How well do first-principles methods describe C6H4N2O (P21/c)?

Volume. Calculations give 10.11 Å³/atom with r²SCAN+D3(BJ), 10.12 Å³/atom with rVV10, 10.2 Å³/atom with r²SCAN+D4, 10 Å³/atom with r²SCAN+rVV10 and 10.42 Å³/atom with HSE06+D3. In the lab it is 10.66 Å³/atom (295 K, diffraction).